CHGNet 0.3.0 (machine-learned potential) predicts that RuNi3Si4 (Pm, #6) (biaxially strained by +0.5% in the (001) plane) has an elastic strain energy of 0.200 meV per atom and an average in-plane normal stress (+ tensile, − compressive) of 0.508 GPa. GGA-PBE gives Pb2SbBr (P3m1, #156) (biaxially strained by +0.75% in the (0001) plane) a me* of 0.37 m_e. GGA-PBE gives Hg4PTe2Br (Pmm2) a formation energy from the elements of -0.15 eV/atom. PET-OMat-S (machine-learned potential) gives Cr6BSnSi (P-6, #174) (remark: without LO-TO splitting) an ω_max(Γ) of 655 cm-1. HSE06@PBE gives Mg2CdZnS4 (P4mm, #99) a calculated VBM–CBM gap of 1.55 eV. GGA-PBE gives Y3TiO6 (Cm, #8) a DOS within ~0.2 eV of EF of 0.261 states/eV per atom, a spin polarization around the Fermi energy of 67.79 % and a highest spin moment of any atom of 0.442 μB. HSE06 gives Cs2ClBr (P4/mmm, #123) (biaxially strained by +3.6% in the (001) plane) a calculated VBM–CBM gap of 5.72 eV. GGA-PBE predicts that V4AlTe8 (F-43m, #216) (remark: doubtful) has a DOS within ~0.4 eV of EF of 0.450 states/eV per atom and a spin polarization around the Fermi energy of 55.96 %. GGA-PBE predicts that rock-salt PbTe (Fm-3m, #225) (biaxially strained by -0.5% in the (110) plane) (remark: without LO-TO splitting) has an ω_max(Γ) of 35 cm-1. As measured, unstrained PbTe (Fm-3m) has a highest zone-centre phonon of 31.69 cm⁻¹ (300 K, zone-centre TO phonon). AM05 predicts that NaCuLu2O4 (I-4m2, #119) has a formation energy from the elements of -2.51 eV/atom. LAK predicts that W3Se4Te2 (P3m1, #156) has a DOS within ~0.2 eV of EF of 0.314 states/eV per atom. SCAN gives LaHfN2 (P4/mmm) a DOS within ~0.2 eV of EF of 0.238 states/eV per atom and an average band velocity magnitude at EF of 8.213 10⁵ m/s. mBJ gives MgZn3O4 (P3m1, #156) (biaxially strained by -0.5% in the (0001) plane) a calculated minimum direct energy gap of 2.966 eV. In the lab, Mg0.25Zn0.75O (alloy, wurtzite, P63mc) shows a band gap of 3.8 eV (film, 300 K, optical absorption). PET-OMat-S (machine-learned potential) gives LiAlTe2 (R3m, #160) a softest optical mode frequency at q = 0 (negative if unstable) of 35.87 cm-1. GGA-PBEsol predicts that Pt3Zn3SnSb (Pmm2) has a DOS within ~0.2 eV of EF of 0.302 states/eV per atom. r²SCAN gives Ge3TiO8 (P2/m) (on the lattice of Ge3HfO8) a mean NN distance of 1.928 Å and a ⟨d⟩ from the Ti site to its 6 NNs of 1.979 Å. rev-vdW-DF2 predicts that ice XI (H2O) has a mean atomic volume of 9.7 Å^3/atom. In the lab, H2O (Cmc21) shows a volume of 10.72 Å³/atom (diffraction). GGA-PBE gives MgNd5Mn2Al2 (Cmcm, #63) a formation energy from the elements of -0.03 eV/atom. PBE0@PBE gives CdHgS2 (R3m, #160) (cell parameters taken from MgHgS2) a calculated minimum direct energy gap of 1.789 eV. PET-OMat-S (machine-learned potential) gives PtNi3Ge4 (Pm) a polycrystalline shear modulus in the Voigt-Reuss-Hill approximation of 47.68 GPa and an E_Hill of 127.7 GPa. SevenNet-0 (machine-learned potential) gives chalcopyrite AgInSe2 a mean atomic volume of 29.1 Å^3/atom. In experiments on it, the volume is 27.00 Å³/atom (diffraction). GGA-PBE predicts that rhombohedral Al4C3 (biaxially strained by +1.5% in the (11-20) plane) has an elastic strain energy of 5.606 meV per atom and an average in-plane normal stress (+ tensile, − compressive) of 5.065 GPa. r²SCAN gives Sc2GaAlO6 (R3) a theoretical density of 4.517 g/cm3, a mean NN distance of 1.946 Å, a lattice parameter a of 5.106 Å, a lattice parameter c of 13.80 Å and a ⟨d⟩ from the Ga site to its 6 NNs of 2.014 Å. LDA predicts that NiClBr (R3m) has a highest spin moment of any atom of 1.376 μB.